crystal, space group, expt., theory, remark, result
orthorhombic Ta3VO8, "Cmmm, No. 65", -, r²SCAN, -, maximum magnetic moment on an individual atom 1.97 μB; μ_0M_s 0.00 T; energy of the lowest non-ferromagnetic order relative to the ferromagnetic state -55 meV per magnetic atom
IrVO4, I41md, -, r2SCAN+U, -, maximum magnetic moment on an individual atom 0.99 μB; μ_0M_s 0.35 T; magnitude of the spin polarisation of the Fermi-level density of states 40 %; energy of the lowest non-ferromagnetic order relative to the ferromagnetic state 15 meV per magnetic atom
Nd2MnN2, I4/mmm, -, SCAN, 4f moments left out, maximum magnetic moment on an individual atom 3.09 μB; μ_0M_s 0.00 T; magnitude of the spin polarisation of the Fermi-level density of states 0.00 %; energy of the lowest non-ferromagnetic order relative to the ferromagnetic state -23 meV per magnetic atom
tetragonal TaMo2B3O12, "I41/amd, No. 141", -, r2SCAN+U, -, maximum magnetic moment on an individual atom 0.60 μB; μ_0M_s 0.00 T; energy of the lowest non-ferromagnetic order relative to the ferromagnetic state -26 meV per magnetic atom
tetragonal Na2CeNiO4, "P4122, No. 91", -, r2SCAN+U, the magnetic order is undecided, maximum magnetic moment on an individual atom 1.69 μB; μ_0M_s 0.24 T; energy of the lowest non-ferromagnetic order relative to the ferromagnetic state 0.0 meV per magnetic atom
monoclinic KMnFeO4, "P21/m, No. 11", -, r2SCAN+U, the magnetic order is undecided, maximum magnetic moment on an individual atom 3.95 μB; μ_0M_s 0.25 T; energy of the lowest non-ferromagnetic order relative to the ferromagnetic state -32 meV per magnetic atom
MnTiN2, I-42d, -, r²SCAN, -, maximum magnetic moment on an individual atom 3.54 μB; μ_0M_s 0.00 T; energy of the lowest non-ferromagnetic order relative to the ferromagnetic state -366 meV per magnetic atom
Hf3V, Cmcm, -, r²SCAN, -, maximum magnetic moment on an individual atom 2.26 μB; μ_0M_s 0.00 T; magnitude of the spin polarisation of the Fermi-level density of states 0.00 %; energy of the lowest non-ferromagnetic order relative to the ferromagnetic state -43 meV per magnetic atom
vanadium dioxide(M1), -, -, r2SCAN+U, the magnetic order is undecided, maximum magnetic moment on an individual atom 0.82 μB; μ_0M_s 0.39 T; energy of the lowest non-ferromagnetic order relative to the ferromagnetic state 0.0 meV per magnetic atom
tetragonal CaCo4, "I4/mmm, No. 139", -, r²SCAN, -, maximum magnetic moment on an individual atom 1.92 μB; μ_0M_s 1.05 T; magnitude of the spin polarisation of the Fermi-level density of states 54 %; energy of the lowest non-ferromagnetic order relative to the ferromagnetic state 76 meV per magnetic atom
orthorhombic Ba2TaO4, "Pnma, No. 62", -, r²SCAN, the magnetic order is undecided, maximum magnetic moment on an individual atom 0.05 μB; μ_0M_s 0.09 T; magnitude of the spin polarisation of the Fermi-level density of states 30 %
EuCuIn4, Cmcm, -, r²SCAN, -, maximum magnetic moment on an individual atom 6.86 μB; μ_0M_s 0.00 T; magnitude of the spin polarisation of the Fermi-level density of states 0.00 %; energy of the lowest non-ferromagnetic order relative to the ferromagnetic state -7 meV per magnetic atom
tetragonal YCoNiSi2, "I-4m2, No. 119", -, PBEsol, the magnetic order is undecided, maximum magnetic moment on an individual atom 0.58 μB; μ_0M_s 0.14 T; magnitude of the spin polarisation of the Fermi-level density of states 0.00 %; energy of the lowest non-ferromagnetic order relative to the ferromagnetic state 1 meV per magnetic atom
hexagonal ThIr3B2, "P6/mmm, No. 191", -, r²SCAN, the magnetic order is undecided, maximum magnetic moment on an individual atom 0.10 μB; μ_0M_s 0.00 T; magnitude of the spin polarisation of the Fermi-level density of states 0.00 %; energy of the lowest non-ferromagnetic order relative to the ferromagnetic state -3 meV per magnetic atom
rhombohedral FeSc(BO3)2, "R-3, No. 148", -, r2SCAN+U, -, maximum magnetic moment on an individual atom 4.09 μB; μ_0M_s 0.00 T; energy of the lowest non-ferromagnetic order relative to the ferromagnetic state -3 meV per magnetic atom
FeCrO3, R-3, -, r2SCAN+U, -, maximum magnetic moment on an individual atom 3.90 μB; μ_0M_s 0.47 T; energy of the lowest non-ferromagnetic order relative to the ferromagnetic state -143 meV per magnetic atom
hexagonal U5Mo, "P6mm, No. 183", -, r2SCAN+rVV10, the magnetic order is undecided, maximum magnetic moment on an individual atom 0.65 μB; μ_0M_s 0.04 T; magnitude of the spin polarisation of the Fermi-level density of states 6 %; energy of the lowest non-ferromagnetic order relative to the ferromagnetic state 2.1 meV per magnetic atom
cubic CoMn3N4, "Pm-3m, No. 221", -, r²SCAN, -, maximum magnetic moment on an individual atom 3.17 μB; μ_0M_s 0.45 T; magnitude of the spin polarisation of the Fermi-level density of states 5 %; energy of the lowest non-ferromagnetic order relative to the ferromagnetic state -85 meV per magnetic atom
rhombohedral nickel(III) oxide (Ni2O3), "R-3, No. 148", -, r2SCAN+U, -, maximum magnetic moment on an individual atom 1.55 μB; μ_0M_s 0.51 T; energy of the lowest non-ferromagnetic order relative to the ferromagnetic state 4 meV per magnetic atom
Gd3Au5O12, P-1, -, r²SCAN, the magnetic order is undecided, maximum magnetic moment on an individual atom 6.86 μB; μ_0M_s 0.00 T; energy of the lowest non-ferromagnetic order relative to the ferromagnetic state -1.2 meV per magnetic atom
monoclinic CaMo3O6, "Cm, No. 8", -, r²SCAN, -, maximum magnetic moment on an individual atom 0.54 μB; μ_0M_s 0.00 T
orthorhombic GaV3O6F2, "Pmm2, No. 25", -, r2SCAN+U, the magnetic order is undecided, maximum magnetic moment on an individual atom 1.43 μB; μ_0M_s 0.38 T; energy of the lowest non-ferromagnetic order relative to the ferromagnetic state 1 meV per magnetic atom
cubic MnFeCoSi, "F-43m, No. 216", "ordered moment = 2.22 μB (polycrystal, for Mn, 295 K, XMCD sum rules), saturation moment per atom = 1.025 μB (5 K, SQUID magnetometry)", r²SCAN, -, maximum magnetic moment on an individual atom 2.82 μB; μ_0M_s 1.08 T; magnitude of the spin polarisation of the Fermi-level density of states 98 %; energy of the lowest non-ferromagnetic order relative to the ferromagnetic state 59 meV per magnetic atom
HoCr6Ge4, C2, -, r²SCAN, 4f moments left out; the magnetic order is undecided, maximum magnetic moment on an individual atom 3.14 μB; μ_0M_s 0.00 T; magnitude of the spin polarisation of the Fermi-level density of states 0.00 %; energy of the lowest non-ferromagnetic order relative to the ferromagnetic state -240.4 meV per magnetic atom